Computed values

[PBEsol] MnCu4S5 (space group I-4), (001)-plane biaxial strain: -2%: theoretical VBM–CBM gap = 0.00 eV
[LDA] Lu2S3 (space group R-3m): theoretical VBM–CBM gap = 1.93 eV [measured: Lu2S3 (R-3c): band gap 3.2 eV]
[PBE0] ScGaAl2O6 (space group P-3m1), keeping the ScInAl2O6 lattice: theoretical VBM–CBM gap = 5.22 eV
[r2SCAN] C (space group R-3m), +1% [0001] uniaxial strain: theoretical VBM–CBM gap = 0.00 eV [measured: unstrained C (diamond, Fd-3m): band gap 5.47 eV]
[PBEsol] Y6NiGe2 (space group P-62m): theoretical VBM–CBM gap = 0.00 eV
[PBEsol] cubic CsFeO2 (remark: not the ground state): theoretical VBM–CBM gap = 0.00 eV
[HSE06] HfTi2PdNi3P4 (space group Pm): theoretical VBM–CBM gap = 0.00 eV
[LDA] CaPdO3 (space group P6_3/mmc): theoretical VBM–CBM gap = 1.25 eV
[TM] Ta4Mo3 (space group R3m): theoretical VBM–CBM gap = 0.00 eV
[HSE12+SOC] BaAgNaSe2 (space group Cmme): theoretical VBM–CBM gap = 2.16 eV
[rev-vdW-DF2] CaVI4 (space group P2/m): theoretical VBM–CBM gap = 0.98 eV
[WC] PdAu2 (space group Fmmm): theoretical VBM–CBM gap = 0.00 eV